Calculated properties

| Crystal | Symmetry | System | lab value | Functional | Remark | Result |
|---|---|---|---|---|---|---|
| Co1 Hf5 Mn4 | P4/mmm | on the lattice of Ti5Mn4Co | - | DFT (r2SCAN) | - | calculated Eg 0.00 eV |
| In3 O6 Sn2 Ti1 | C2/c | - | - | vdW-DF2 | doubtful: it includes the strain energy of another functional's geometry | E_f -1.39 eV per atom |
| Au1 Cu1 In2 | P3m1 | - | - | DFT (PBEsol) | - | V/N 19.4 A^3/atom |
| Bi1 Cu3 In2 | Amm2 | at 5 GPa | - | PBEsol+D3(BJ) | - | density of states N(E) averaged over approximately EF ± 0.2 eV 0.320 states/eV per atom |
| Ba1 Ir1 Pt1 Si2 | I-4m2 | - | - | DFT (r2SCAN) | - | V/N 21.2 A^3/atom |
| Cl8 Ge3 | F-43c | at 6 GPa | - | M05 | - | calculated Eg 5.80 eV |
| Cs2 F2 I4 Re1 | I4/mmm | - | - | PET-OMat-S (machine-learned potential) | - | V/N 42.0 A^3/atom |
| ordered Ta0.375Nb0.625 | R32 | - | - | LAK | - | calculated Eg 0.00 eV |
| In2W3O12 (indium tungstate) | Pbcn | -1.5% biaxial strain in the (001) plane | - | hybrid DFT (HSE06) | - | calculated Eg 6.25 eV |
| ordered Cd0.2Hg0.8Se0.4Te0.6 | I-4m2 | - | - | DFT (PBEsol) | - | a 4.517 Å; c 31.61 Å; density 7.495 g/cm³; mean nearest-neighbour distance 2.735 Å |
| CrWNi10 | Cm | - | - | PET-OMat-S (machine-learned potential) | - | V/N 11.2 A^3/atom |
| O6 Pb2 Ta1 Y1 | I4/m | at 6 GPa | - | DFT (r2SCAN) | - | V/N 13.9 A^3/atom |
| Ge5 S7 | C2/m | - | - | DFT (r2SCAN) | - | average first-shell bond length around the S site 2.506 Å |
| Ca1 Cu2 S4 V1 | I-42m | at 3 GPa | - | DFT (r2SCAN) | - | density of states N(E) averaged over approximately EF ± 0.2 eV 0.369 states/eV per atom; spin polarization ratio near the Fermi energy 100 %; highest spin magnetic moment among all atomic sites 1.220 μ_B |
| Co1 Ge1 In2 O6 | R3 | - | - | PBEsol+DMFT | - | calculated Eg 1.86 eV |
| C6H12 | P2_1/c | at 3 GPa | - | DD-RSH-CAM | - | calculated direct band gap 10.82 eV |
| Ni4 Ta3 | I4/mmm | -0.8% biaxial strain in the (110) plane | - | DFT (r2SCAN) | - | density of states N(E) averaged over approximately EF ± 0.2 eV 0.461 states/eV per atom; energy difference ΔE with respect to the unstrained lattice 2.434 meV/atom; average in-plane stress (tensile positive) -3.674 GPa |
| C2N2Se3 | Pnma | - | volume = 21.99 Å³/atom (diffraction) | r2SCAN+D4 | - | V/N 21.3 A^3/atom |
| Sc5Fe4Ga | P4/mmm | - | - | vdW-DF2 | - | spin polarization ratio near the Fermi energy -49.15 %; highest spin magnetic moment among all atomic sites 1.411 μ_B |
| C14H30Cl2N4O8 | P1 | - | - | rVV10 | without LO-TO splitting | highest Γ-point phonon frequency 3349 cm^-1 |
| 1T-TiSeS | - | - | - | hybrid DFT (HSE06) | doubtful | calculated direct band gap 0.792 eV |
| Ag1 Br1 O2 Sr2 | R-3m | - | - | DFT (r2SCAN) | - | E_f -2.24 eV per atom |
| Cd3ZnSeTe3 | P3m1 | - | - | DFT (r2SCAN) | - | median optical transition energy 4.602 eV |
| Co6 Sb1 Si1 | P4/mmm | -2.25% uniaxial strain along [001] | - | DFT (PBEsol) | - | energy difference ΔE with respect to the unstrained lattice 3.135 meV/atom |
| CrC | Fm-3m | -2% biaxial strain in the (001) plane | - | DFT (PBEsol) | - | density 6.674 g/cm³; mean nearest-neighbour distance 1.976 Å; minimum first-shell coordination distance d_min of C 1.976 Å; distance from C to its farthest first-shell neighbor 2.039 Å; lattice strain perpendicular to the (001) planes 1.143 % |
| ordered Sr0.5Ca0.5B2C2 | P4/mcc | - | - | MVS | doubtful | mh* (harmonic average over directions) 0.708 m_0 |
| Ni3Co4Ga | P4/mmm | - | - | MACE-MPA-0 (machine-learned potential) | - | V/N 11.3 A^3/atom |
| ordered Al0.5Ga0.5Ni3 | P4/mmm | - | - | DFT (r2SCAN) | - | E_f -0.35 eV per atom |
| C2 N2 Ta1 Ti3 | R-3m | - | - | DFT (r2SCAN) | - | V/N 10.1 A^3/atom |
| C10H7Sb3 | P-1 | - | - | MS0 | doubtful: it includes the strain energy of another functional's geometry | E_f 0.34 eV per atom |
| D03 trimanganese silicide | - | +1% biaxial strain in the (001) plane | unstrained Mn3Si (DO3, Fm-3m): ordered moment = 1.72 μB (for Mn, B site) | MS-PBEl | - | density of states N(E) averaged over approximately EF ± 0.2 eV 0.468 states/eV per atom; average band velocity magnitude at EF 2.748 10⁵ m/s; spin polarization ratio near the Fermi energy -89.58 %; highest spin magnetic moment among all atomic sites 1.398 μ_B |
| Ag1 Pt1 Ru6 | P2/m | - | - | DFT (r2SCAN) | - | Debye temperature from elastic constants 450.4 K |